{"compound": "intermetallic Mg4Ni3", "space_group": "C2/m", "system": "-1.5% biaxial strain in the (001) plane", "method": "PBEsol", "average volume per atom [Å^3/atom]": 15.7}
{"compound": "In3Cu5O4 (indium copper oxide)", "space_group": "Cm", "method": "PBEsol", "average volume per atom [Å^3/atom]": 15.5}
{"compound": "Mn2CoNi", "space_group": "Pmmm", "system": "at 4 GPa", "method": "PBE", "average volume per atom [Å^3/atom]": 11.0}
{"compound": "Sc3In2N5", "space_group": "Immm", "system": "at 10 GPa", "method": "LDA", "average volume per atom [Å^3/atom]": 10.9}
{"compound": "Ge3C", "space_group": "P2/m", "method": "r²SCAN", "average volume per atom [Å^3/atom]": 17.5}
{"compound": "rutile TiO2", "space_group": "P42/mnm", "method": "PW91", "average volume per atom [Å^3/atom]": 10.6, "experiment": "volume 10.38 Å³/atom (diffraction)"}
{"compound": "CoNi3Si8 (cobalt nickel silicide)", "space_group": "P4/mmm", "method": "GFN1-xTB (tight binding)", "remark": "doubtful: it relaxed to a cell whose proportions differ from the given one's by over 8%", "average volume per atom [Å^3/atom]": 14.7}
{"compound": "intermetallic NiCu2Al", "space_group": "R-3m", "system": "+1.5% uniaxial strain along [0001]", "method": "MACE-MPA-0 (machine-learned potential)", "average volume per atom [Å^3/atom]": 12.6}
{"compound": "SnC (tin carbide)", "space_group": "R3m", "system": "-1.5% biaxial strain in the (0001) plane", "method": "PET-MAD-S 1.6+D3(BJ) (machine-learned potential)", "average volume per atom [Å^3/atom]": 15.5}
{"compound": "CuAlCr4S8 (copper aluminum chromium sulfide)", "space_group": "F-43m", "system": "at 9 GPa", "method": "PBE", "average volume per atom [Å^3/atom]": 16.3}
{"compound": "spinel MgSc2Se4", "method": "PET-OMat-S (machine-learned potential)", "average volume per atom [Å^3/atom]": 25.4}
{"compound": "PbMgS2 (lead magnesium sulfide)", "space_group": "R3m", "system": "at 6 GPa", "method": "LDA", "average volume per atom [Å^3/atom]": 24.5}
{"compound": "Mg3VO4", "space_group": "Pm-3m", "method": "vdW-DF-C09", "average volume per atom [Å^3/atom]": 9.6}
{"compound": "Cd2SSe", "space_group": "P3m1", "method": "PBEsol", "average volume per atom [Å^3/atom]": 26.5}
{"compound": "ordered PtS0.5Se1.5", "space_group": "Pm", "method": "PBE+D3(BJ)", "average volume per atom [Å^3/atom]": 19.1}
{"compound": "AlN", "space_group": "F-43m", "method": "PW91", "average volume per atom [Å^3/atom]": 10.7, "experiment": "AlN (P63mc): volume 10.43 Å³/atom (diffraction)"}